DFT results

Crystal  Symmetry  Case  Functional  Result  experiment
SnIn2ZnO6  R3  -  r2SCAN  energy of formation -1.77 eV/atom  -
BeFe2TiSi2  C2/m  (11-2) facet  r2SCAN  work function 4.31 eV  -
C2H4B7N7  Pm  -  r²SCAN+rVV10  volume 8.2 Å³/atom  -
Zn7Fe  Fm-3m  (110) facet  r2SCAN  surface energy 1.04 J/m2  -
TlRh2Zr2Li2Sb  I-42d  -  r²SCAN+rVV10  energy of formation -0.70 eV/atom  -
Sc2ZnAl  Fm-3m  (111) surface  r²SCAN+rVV10  surface energy 1.72 J/m2  -
BaAgCuSiSe4  Cc  temperature: 300  HSE06  lattice thermal conductivity in its best direction at 300 K by the Boltzmann equation in HSE06 0.65 W/(m K); mean lattice thermal conductivity with one isotope of each element at 300 K by the Boltzmann equation in HSE06 0.60 W/(m K); share of the heat-carrying phonons' scattering that is by four-phonon collisions at 300 K by the Boltzmann equation in HSE06 17.8 %; free path beyond which half of the heat is carried at 300 K by the Boltzmann equation in HSE06 26.3 nm; lattice thermal conductivity along a at 300 K by the Boltzmann equation in HSE06 0.57 W/(m K); lattice thermal conductivity along b at 300 K by the Boltzmann equation in HSE06 0.55 W/(m K)  -
Zn2Ge3O8  P4332  -  r2SCAN  volume 10.7 Å³/atom  volume 10.65 Å³/atom (diffraction)
Ag6GeO4(SO4)  I41/amd  -  r²SCAN, for the best-conducting or the mean polarisation  photon energy at which transitions between bands give an ε2 of 1 for the best-conducting or the mean polarisation 1.30 eV  -
InF2  Fm-3m  -  r²SCAN+rVV10  shear modulus 20 GPa; Young's modulus 57 GPa  -
InNb2Hf2  P4/nmm  -  PBEsol  shear modulus 36 GPa; Young's modulus 99 GPa  -
La2Pb2O7  Fd-3m  -  r2SCAN  energy of formation -2.33 eV/atom  -
Li2BeGeS4  Pna21  -  Boltzmann equation in r²SCAN  share of the lattice thermal conductivity that is tunnelling between modes at 300 K by the Boltzmann equation in r2SCAN 2.07 %; ratio of the best direction's lattice thermal conductivity to the worst's at 300 K by the Boltzmann equation in r2SCAN 1.53; lattice thermal conductivity in its worst direction at 300 K by the Boltzmann equation in r2SCAN 8.25 W/(m K); mean width of the phonons, as a share of their frequency, at 300 K by the Boltzmann equation in r2SCAN 0.92 %; mean lattice thermal conductivity in r2SCAN at 300 K 9.9 W/(m K)  -
Sn2PbPoTe2  P3m1  -  r²SCAN+rVV10  volume 33.4 Å³/atom  -
HfMnBi2O6  R3  -  r²SCAN+U  energy of formation -2.22 eV/atom  -
V2CaO6  Pbcn  -  r²SCAN+U  density 3.90 g/cm³; energy above competing phases 9 meV/atom  -